{"compound": "LaYGa2", "space_group": "P4/mmm", "system": "(110) facet, t_film = 15.3 Å", "method": "HSE06", "DOS near EF (about ±0.2 eV) [states/eV per atom]": 0.396}
{"compound": "TaPt5", "space_group": "Cmmm", "method": "r2SCAN", "DOS near EF (about ±0.2 eV) [states/eV per atom]": 0.694}
{"compound": "Co4Pt3Ni", "space_group": "Immm", "system": "(010) surface, 7.5 Å film", "method": "HISS", "remark": "doubtful: the cells may be in different spin or electronic states, so their differences needn't come from the stated change", "DOS near EF (about ±0.2 eV) [states/eV per atom]": 0.252, "spin polarization near the Fermi level [%]": -13.00, "largest atomic spin magnetic moment [μ_B]": 2.548}
{"compound": "Y3RhNi", "space_group": "P2_1/m", "system": "(010) facet, t_film = 5.9 Å", "method": "HISS", "DOS near EF (about ±0.2 eV) [states/eV per atom]": 0.471}
{"compound": "VNiSi", "space_group": "Pnma", "system": "(100) facet, t_film = 14.8 Å", "method": "HSE06", "DOS near EF (about ±0.2 eV) [states/eV per atom]": 0.569}
{"compound": "AgAl3", "space_group": "P4/nmm", "system": "(100) facet, t_film = 12.9 Å", "method": "LDA", "remark": "doubtful", "DOS near EF (about ±0.2 eV) [states/eV per atom]": 0.375}
{"compound": "CoNiCu2", "space_group": "P-6m2", "system": "(11-20) surface, 3.7 Å film", "method": "r2SCAN", "DOS near EF (about ±0.2 eV) [states/eV per atom]": 0.613, "spin polarization near the Fermi level [%]": -50.91, "largest atomic spin magnetic moment [μ_B]": 2.117}
{"compound": "Sc2Zr3Zn2", "space_group": "R3m", "system": "(11-20) facet, t_film = 9.5 Å", "method": "r2SCAN", "remark": "doubtful: the average over energy may be far from the value at the Fermi level itself, and can even change the other way", "DOS near EF (about ±0.2 eV) [states/eV per atom]": 0.982}
{"compound": "LaRhSi2", "space_group": "P2_1/m", "system": "(010) facet, t_film = 8.2 Å", "method": "optB88-vdW", "DOS near EF (about ±0.2 eV) [states/eV per atom]": 0.611}
{"compound": "HfTaSi", "space_group": "P4/nmm", "system": "(100) surface, 7.6 Å film", "method": "r²SCAN+SOC", "DOS near EF (about ±0.2 eV) [states/eV per atom]": 0.986}
{"compound": "Ni7Cu2", "space_group": "P-62m", "system": "(10-10) facet, t_film = 17.6 Å", "method": "PBEsol", "DOS near EF (about ±0.2 eV) [states/eV per atom]": 1.603, "spin polarization near the Fermi level [%]": -76.94, "largest atomic spin magnetic moment [μ_B]": 0.751}
{"compound": "Fe2PtPd", "space_group": "P4/mmm", "system": "(110) facet, t_film = 5.7 Å", "method": "r2SCAN", "DOS near EF (about ±0.2 eV) [states/eV per atom]": 0.754, "spin polarization near the Fermi level [%]": -62.13, "largest atomic spin magnetic moment [μ_B]": 3.360}
{"compound": "NdTiGe", "space_group": "P4/nmm", "method": "PBEsol+SOC", "DOS near EF (about ±0.2 eV) [states/eV per atom]": 3.180, "largest atomic spin magnetic moment [μ_B]": 3.129, "highest atom-resolved orbital moment mL in absolute value [μ_B]": 2.624, "experimental value": "ordered moment 2.48 μB (for Nd, at 2 K, by neutron diffraction, on a powder)"}
{"compound": "BaAuZn2Si", "space_group": "I4mm", "method": "TASK", "DOS near EF (about ±0.2 eV) [states/eV per atom]": 0.320}
{"compound": "Ni2Cu3Al3", "space_group": "P-62m", "method": "LDA", "remark": "doubtful: the k-mesh, or the interpolation on it, may be too coarse", "DOS near EF (about ±0.2 eV) [states/eV per atom]": 0.275}
{"compound": "PtPd8Sn2", "space_group": "Immm", "system": "(001) surface, 17.8 Å film", "method": "r²SCAN-L", "DOS near EF (about ±0.2 eV) [states/eV per atom]": 0.587}
{"compound": "ScGaAl", "system": "(001) thin film, ca. 8 Å thick, in the ordered crystal's own setting", "method": "r2SCAN", "DOS near EF (about ±0.2 eV) [states/eV per atom]": 0.500}
{"compound": "YAu2In", "system": "(110) film, about 7 Å thick, with Cu for the outermost Au", "method": "PBEsol", "DOS near EF (about ±0.2 eV) [states/eV per atom]": 0.575}
{"compound": "V5Cr", "space_group": "P6_3/mmc", "system": "(10-10) facet, t_film = 8.5 Å", "method": "r2SCAN", "DOS near EF (about ±0.2 eV) [states/eV per atom]": 1.063}
{"compound": "CuGeP2", "system": "(110) film, about 8 Å thick (on the ordered crystal's own axes)", "method": "PBEsol", "DOS near EF (about ±0.2 eV) [states/eV per atom]": 0.331}
{"compound": "CoCu2Al4", "space_group": "C2/m", "system": "(110) facet, t_film = 7.9 Å", "method": "HSE06", "DOS near EF (about ±0.2 eV) [states/eV per atom]": 0.298}
{"compound": "TiNi4", "space_group": "I4/m", "system": "(110) surface, 7.9 Å film", "method": "LDA", "DOS near EF (about ±0.2 eV) [states/eV per atom]": 1.034}
{"compound": "AuIn2", "space_group": "Fm-3m", "system": "(311) surface, 5.9 Å film", "method": "r2SCAN", "DOS near EF (about ±0.2 eV) [states/eV per atom]": 0.538}
{"compound": "HfVO4", "system": "(001) film, about 10 Å thick ({110} on the underlying tetragonal axes), with S for the outermost O", "method": "mBEEF", "DOS near EF (about ±0.2 eV) [states/eV per atom]": 0.147, "spin polarization near the Fermi level [%]": 73.13, "largest atomic spin magnetic moment [μ_B]": 1.692}
{"compound": "BaNi2Si", "space_group": "R-3m", "method": "LDA", "DOS near EF (about ±0.2 eV) [states/eV per atom]": 0.770, "average electron speed at the Fermi level [10⁵ m/s]": 3.972}
{"compound": "BaMgAg", "space_group": "P4/nmm", "system": "(100) facet, t_film = 9.4 Å", "method": "r2SCAN", "remark": "doubtful", "DOS near EF (about ±0.2 eV) [states/eV per atom]": 0.618}
{"compound": "YNiSn", "space_group": "P-62m", "system": "(10-10) surface, 6.2 Å film", "method": "HSE06", "DOS near EF (about ±0.2 eV) [states/eV per atom]": 0.548}
{"compound": "ScCu4P2", "system": "(11-20) thin film, slab thickness of about 8 Å, indexed in the ordered cell, Cu atoms nearest the surface replaced with Au", "method": "HSE06", "DOS near EF (about ±0.2 eV) [states/eV per atom]": 0.131}
{"compound": "MnFe2Ga", "space_group": "Fm-3m", "system": "(110) facet, t_film = 4.0 Å", "method": "HSE06", "remark": "not the ground state", "DOS near EF (about ±0.2 eV) [states/eV per atom]": 0.379, "spin polarization near the Fermi level [%]": -30.32, "largest atomic spin magnetic moment [μ_B]": 3.517}
{"compound": "Pd3In", "space_group": "Pmmn", "system": "(100) facet, t_film = 9.2 Å", "method": "mBEEF", "DOS near EF (about ±0.2 eV) [states/eV per atom]": 0.484}
{"compound": "Ti2MoSb", "space_group": "P4/mmm", "system": "(110) surface, 4.8 Å film", "method": "PBEsol", "DOS near EF (about ±0.2 eV) [states/eV per atom]": 1.129}
{"compound": "NiAuSn4", "space_group": "P2_1/c", "system": "(010) facet, t_film = 12.7 Å", "method": "LDA", "DOS near EF (about ±0.2 eV) [states/eV per atom]": 0.496}